Computed values

crystal, space group, lab value, theory, result
NbCoPt₆, C2/m, -, r2SCAN, nearest-neighbour Pt–Pt distance 2.74 angstrom; Nb–Pt nearest-neighbor distance 2.76 angstrom; Co–Pt nearest-neighbor distance 2.77 angstrom
ZnTe, P6₃mc, "ZnTe (F-43m): pressure slope of the gap 83 meV/GPa (direct), bulk modulus 51 GPa", r2SCAN+rVV10, band gap pressure coefficient 97.1 meV/GPa; calculated volume deformation potential of the band gap aV -5.08 eV; calculated V(∂Eg^dir/∂V) -5.08 eV; hydrostatic bulk modulus 52.3 GPa